Simulation summary

| formula | space group | system | functional | remark | result | experimental value |
|---|---|---|---|---|---|---|
| KLaSn₂O₆ | P4/mmm, #123 | - | LDA | - | me* 0.23 m0 | - |
| ordered Hf₀.₅Zr₀.₅O₂ | Pc, #7 | at 2.5 GPa | PET-OMat-S (machine-learned potential) | - | average volume per atom 12 A^3/atom | - |
| Li12Au4SO11 | Amm2 | - | PBE+D3(BJ) | doubtful: it includes the strain energy of another functional's geometry | ΔHf -1.4 eV/atom | - |
| ordered Sn₀.₅Si₀.₅O₂ | P2, #3 | - | AM05 | - | me* 0.49 m0 | - |
| RuSi₂ | Fm3̄m, #225 | - | CHGNet 0.3.0 (machine-learned potential) | without LO-TO splitting | highest Γ-point phonon frequency 126 cm^-1 | - |
| Hf₂TiNbSi₄ | Pmmm, #47 | - | MACE-MPA-0 (machine-learned potential) | without LO-TO splitting | highest Γ-point phonon frequency 388 cm^-1 | - |
| MgAl | R3̄m, #166 | -3% uniaxial strain along [1-100], other dimensions held | MEAM (force field) | without LO-TO splitting | highest Γ-point phonon frequency 302 cm^-1 | - |
| Sc₃Fe₄Si₄ | Immm, #71 | - | PBE | - | average volume per atom 15 A^3/atom | - |
| herzenbergite (tin monosulfide) | - | - | rev-vdW-DF2 | - | average volume per atom 25 A^3/atom | volume 24.19 Å³/atom (diffraction) |
| MnP-type iron monophosphide | Pnma, #62 | +3% biaxial strain in the (010) plane | PBEsol | doubtful | density of states within about 0.2 eV of the Fermi energy 0.193 states/eV per atom | - |
| Hf2NbN3 | Cmmm | - | r2SCAN | - | average volume per atom 11 A^3/atom | - |
| ordered Mg₀.₇₅Zn₀.₂₅O | Pm3̄m, #221 | +2% biaxial strain in the (001) plane | rigid-ion Morse (force field) | - | strain energy per atom 7.049 meV atom⁻¹; average in-plane stress (tensile positive) 5.683 GPa | - |
| Na₂FI | R3̄m, #166 | - | PBEsol | - | average ε∞ 3.038 | - |
| TiTaCoAl3 | Amm2 | - | vdW-DF-cx | - | density of states within about 0.2 eV of the Fermi energy 0.452 states/eV per atom | - |
| CaCoP | I4₁md, #109 | - | PBE | - | net magnetic moment μ 0.1 μ_B/atom | - |
| Al3GaS6 | R3 | - | LDA | doubtful: it includes the strain energy of another functional's geometry | ΔHf -1.1 eV/atom | - |